{"compound": "layered perovskite Sr2MoO4", "space_group": "I4/mmm, no. 139", "method": "DFT (r2SCAN)", "ratio of the second-greatest to the greatest of the three principal plasma energies": 0.14, "share of sunlight that a flat surface absorbs [%]": 66, "transmittance of daylight through a film 10 nm thick [%]": 80, "plasmonic quality −ε1/ε2 at 633 nm": 0.00, "reflectance at 633 nm [%]": 26, "mean ε2 of the transitions between bands from 800 to 2500 nm": 2.1}
{"compound": "RuPt2P6", "space_group": "P-31m", "method": "DFT (r2SCAN)", "density [g/cm³]": 7.79, "energy above competing phases [meV/atom]": 319, "cohesive energy [eV/atom]": 4.66, "states at Fermi level [per eV per atom]": 0.57}
{"compound": "Ni-Be-Zn compound Ni3BeZn2", "space_group": "P4/mmm, no. 123", "method": "DFT (r2SCAN)", "magnetic moment [μB/atom]": 0.00}
{"compound": "RbSc2F7 (rubidium scandium fluoride)", "space_group": "Cmmm, no. 65", "system": "(110) facet", "method": "DFT (r2SCAN)", "remark": "perhaps lowered by a distortion", "surface energy [J/m2]": 1.20}
{"compound": "Cs3Rb6Tl3Re12Te29Se", "space_group": "R3, no. 146", "method": "r²SCAN+rVV10", "formation energy [eV/atom]": -0.48}
{"compound": "Co4Be2Ge3 (cobalt beryllium germanide)", "space_group": "R-3m, no. 166", "method": "DFT (r2SCAN)", "calculated band gap [eV]": 0.00}
{"compound": "Tc7H (technetium hydride)", "space_group": "R-3, no. 148", "method": "DFT (r2SCAN)", "magnetic moment [μB/atom]": 0.00}
{"compound": "SrRh2O4", "space_group": "Pnma", "method": "a learned potential, Reuss's bound at 300 K, on a structure that the potential relaxed and DFT didn't", "Reuss bulk modulus at 300 K by a learned potential [GPa]": 190.3}
{"compound": "HfTi5N6", "space_group": "C2/m", "method": "DFT (r2SCAN)", "magnetic moment [μB/atom]": 0.00}
{"compound": "YOF", "space_group": "P2_1/m, no. 11", "method": "DFT (r2SCAN)", "magnetic moment [μB/atom]": 0.00}
{"compound": "Hf-Nb-Sn compound HfNb2Sn", "space_group": "P4_2/mmc, no. 131", "system": "(201) facet", "method": "DFT-PBEsol", "work function [eV]": 4.02}
{"compound": "Cs2ZrTe3 (cesium zirconium telluride)", "space_group": "Cmcm, no. 63", "method": "DFT (r2SCAN)", "magnetic moment [μB/atom]": 0.00}
{"compound": "Y-Ga-Al compound YGaAl", "space_group": "P6_3/mmc, no. 194", "system": "(11-20) facet", "method": "DFT-PBEsol", "work function [eV]": 4.22}
{"compound": "Sn4WO11 (tin tungsten oxide)", "space_group": "P-1, no. 2", "system": "temperature: 300", "method": "DFT (r2SCAN)", "lattice thermal conductivity in its best direction at 300 K by the Boltzmann equation in r2SCAN [W/(m K)]": 17.31, "mean lattice thermal conductivity with one isotope of each element at 300 K by the Boltzmann equation in r2SCAN [W/(m K)]": 14.15, "share of the heat-carrying phonons' scattering that is by four-phonon collisions at 300 K by the Boltzmann equation in r2SCAN [%]": 2.7, "free path beyond which half of the heat is carried at 300 K by the Boltzmann equation in r2SCAN [nm]": 91.3, "lattice thermal conductivity along a at 300 K by the Boltzmann equation in r2SCAN [W/(m K)]": 9.42, "lattice thermal conductivity along b at 300 K by the Boltzmann equation in r2SCAN [W/(m K)]": 15.32}
{"compound": "W5IrC4", "space_group": "P-6m2", "method": "time-dependent r²SCAN", "main peak of electron energy loss by TDDFT [eV]": 28.2}
{"compound": "HgCdZn", "space_group": "I4mm", "method": "r²SCAN+rVV10", "spin polarisation of the current, negative for the minority spin [%]": 0.00, "root-mean-square Fermi velocity [10⁵ m/s]": 13.33, "lowest plasma frequency of any direction [eV]": 7.32, "resistivity times mean free path [10⁻¹⁶ Ω m²]": 11.0, "resistivity times mean free path, along the best axis [10⁻¹⁶ Ω m²]": 10.5, "resistivity times mean free path, along the worst axis [10⁻¹⁶ Ω m²]": 12.1}
{"compound": "HfZrO3S", "space_group": "P2_1/c, no. 14", "method": "DFT (r2SCAN)", "volume [Å³/atom]": 12.7}
{"compound": "Cs2Ga2O(AsO4)2", "space_group": "P-1, no. 2", "method": "DFT (r2SCAN)", "volume [Å³/atom]": 18.1}
{"compound": "Zr2Ag5B2 (zirconium silver boride)", "space_group": "P-3m1, no. 164", "method": "DFT (r2SCAN)", "bulk modulus [GPa]": 110}
{"compound": "Rb4PbTiO6 (rubidium lead titanium oxide)", "space_group": "C2/m, no. 12", "method": "r²SCAN+U", "magnetic moment [μB/atom]": 0.00}
{"compound": "Li2HgSiTe4", "space_group": "I-42m, no. 121", "method": "HSE06+D3", "volume [Å³/atom]": 28.2}
{"compound": "LuVIr2SbAs", "space_group": "P-4m2", "method": "hybrid DFT (HSE06)", "magnetic moment [μB/atom]": 0.00}
{"compound": "Na7As (sodium arsenide)", "space_group": "P4/mmm, no. 123", "method": "DFT (r2SCAN)", "remark": "the magnetic order is undecided", "magnetic moment [μB/atom]": 0.10}
{"compound": "CsGaTe2 (cesium gallium telluride)", "space_group": "I4/mcm, no. 140", "method": "r²SCAN+rVV10", "volume [Å³/atom]": 36.5, "expt.": "CsGaTe2 (C2/c): volume 38.40 Å³/atom (diffraction)"}